Simulation summary

At the PBE level, Pb2SSe [R3m] (remark: without LO-TO splitting) shows a highest zone-center phonon frequency of 214 cm-1.
According to PBE, Hf2ZrTi2N5 [Cm] (biaxially strained by +1.2% in the (010) plane) has a density of states within about 0.2 eV of the Fermi level of 0.408 states/eV per atom and a mean in-plane stress, positive in tension of 6.407 GPa.
At the PBE level, LiScS2 [P-6m2] shows a formation energy of -1.62 eV/atom.
According to PBE, beta-gallium(III) nitride (uniaxial strain ∥ [111]: +3%) has a static dielectric constant of 11.6. Experiment gives unstrained GaN (zincblende, F-43m) a static permittivity of 9.3.
According to PET-MAD-S 1.6 (machine-learned potential), AlGaSb2 [P3m1] has a volume of 29.2 Å³/atom.
At the GW (G0W0@PBE) level, tetragonal BiOI [P4/nmm] shows a theoretical smallest direct gap of 2.701 eV. Measurements on BiOI (P4/nmm) find a smallest direct gap of 1.94 eV (298 K, optical absorption).
According to PBEsol, Sr2LuIn [Fm-3m] has a lowest optical phonon at the zone centre (negative if imaginary) of 64.25 cm⁻¹.
At the revPBE level, Ba2LaIrO6 [R-3] (+2.4% biaxial strain in (0001), no Poisson relaxation) shows a net magnetic moment of 0.20 μB/atom.
At the PBEsol level, AlSc6InN8 [C2/m] shows a mean electron effective mass of 0.27 m_e.
At the PBE level, a free-standing 2D crystal of Mo2SSe3 (+4% uniaxial strain along the shortest lattice vector, other dimensions fixed) (remark: doubtful) shows an ionization energy of 5.32 eV.
According to optB88-vdW, platinum(IV) sulfide [P-3m1] (remark: doubtful: it relaxed to a cell whose proportions differ from the given one's by over 8%) has a volume of 19.2 Å³/atom. When PtS2 (P-3m1) is measured, the volume is 18.26 Å³/atom (diffraction).
According to PBE, hcp metallic lithium [P63/mmc] (uniaxial strain ∥ [11-20]: +2%) has a lattice constant c of 5.053 Å, a density of 0.571 g/cm³, a mean distance to the nearest neighbour of 3.013 Å, a shortest distance from Li to its first shell of neighbours of 3.013 Å, a longest distance from Li to its first shell of neighbours of 3.102 Å and a mean transverse strain of -0.882 %. Experiment gives unstrained Li (P63/mmc) a = 3.111, c = 5.093 Å (78 K, diffraction). Experiment gives unstrained Li (hcp, P63/mmc) a density of 0.544 g/cm³ (78 K, X-ray diffraction).
At the PBE+D3 level, strontium sulphide [Fm-3m] (at the lattice parameters of SrSe) shows a mean electronic relative permittivity of 4.493, a long-wavelength refractive index (mean over directions) of 2.120 and a birefringence (extraordinary less ordinary index) of 0.000. When unstrained SrS (Fm-3m) is measured, the refractive index is 2.107 (at 589 nm, tabulated sodium D-line value). When unstrained SrS (rock-salt, Fm-3m) is measured, the electronic permittivity is 4.4.
According to WC, orthorhombic molybdenum monoboride has a volume of 10.3 Å³/atom. In experiments on MoB (I41/amd), the volume is 10.23 Å³/atom (diffraction).
At the PBE0@PBE level, SnZrSi2O8 [P3m1] shows a theoretical smallest direct gap of 5.686 eV.
According to PET-OMat-S (machine-learned potential), HfNb2N3 [P2/m] (under 10 GPa) has a volume of 10.9 Å³/atom.
According to PBEsol, PbSnSSe [R3m] (biaxially strained by +0.8% in the (0001) plane) has an energy relative to the unstrained cell of 0.737 meV/atom and a mean in-plane stress, positive in tension of 0.623 GPa.
According to PBE+U, Na2YV5O15 [Cmmm] has a largest spin moment on one atom of 0.000 μB.
At the HSE06 level, HfZrTi2O8 [Cmm2] shows a theoretical smallest direct gap of 4.020 eV.
At the PBEsol level, KCuH3 [Pm-3m] (at the lattice parameters of KCrH3) shows a lowest optical phonon at the zone centre (negative if imaginary) of 136.0 cm⁻¹.
At the LDA level, CuCr2S2Te2 [Cm] (-2.25% biaxial strain in the (100) plane) shows a density of states within about 0.4 eV of the Fermi level of 0.442 states/eV per atom, a spin polarisation near the Fermi level of 20.54 % and a largest spin moment on one atom of 2.439 μB.
According to RPBE, MgAl [R-3m] (at the lattice parameters of InAl) has a density of states within about 0.2 eV of the Fermi level of 0.441 states/eV per atom and a mean Fermi velocity of 11.56 10⁵ m/s.
At the rev-vdW-DF2 level, PtMoTe4 [P-6m2] (biaxially strained by -2% in the (0001) plane) shows a density of states within about 0.2 eV of the Fermi level of 0.402 states/eV per atom and a mean in-plane stress, positive in tension of -1.282 GPa.
According to PET-OMAD-S (machine-learned potential), In3GaSbAs3 [Pmm2] has a formation energy of -0.16 eV/atom.
According to PET-MAD-S 1.6 (machine-learned potential), K2TaNbO6 [Amm2] has a volume of 12.9 Å³/atom.
According to SevenNet-0 (machine-learned potential), Mg5Cu2O7 [I4/mmm] (remark: without LO-TO splitting) has a highest zone-center phonon frequency of 511 cm-1.
At the PET-OMat-S (machine-learned potential) level, In2Ga3Sb5 [R3m] shows a bulk modulus of 40 GPa.
According to MACE-MPA-0 (machine-learned potential), TaNbP2 [Imm2] (uniaxial strain ∥ [100]: +1%) has a lowest optical phonon at the zone centre (negative if imaginary) of 119.9 cm⁻¹.
At the PBE level, Ti5NbC3N3 [P3m1] (-2% uniaxial strain along [1-100]) shows a lattice constant a of 3.006 Å, a lattice constant c of 15.10 Å, a density of 5.697 g/cm³, a mean distance to the nearest neighbour of 2.127 Å, a shortest distance from Ti to its first shell of neighbours of 2.109 Å and a longest distance from Ti to its first shell of neighbours of 2.168 Å.
At the PBE level, Cu2ZnHfO4 [P-3m1] (remark: doubtful: it includes the strain energy of another functional's geometry) shows a formation energy of -1.43 eV/atom.
According to HSE06@PBE, GeBi4Te7 [P-3m1] (biaxially strained by +3% in the (0001) plane) (remark: doubtful: the step to a band edge, which was taken from another method's bands, may not hold here) has a theoretical smallest direct gap of 0.469 eV. Experiment gives unstrained GeBi4Te7 (P-3m1) a band gap of 0.21 eV (electrical resistivity).
According to PBE+D3(BJ), NbWO4 [P-6m2] has a volume of 11.9 Å³/atom.